compound, system, experiment, functional, volume [A^3/atom]
L12 TiRh3, "biaxial ε∥ = +3.6%, (110) plane", unstrained TiRh3 (Pm-3m): volume = 13.96 Å³/atom (diffraction), MACE-MPA-0 (machine-learned potential), 15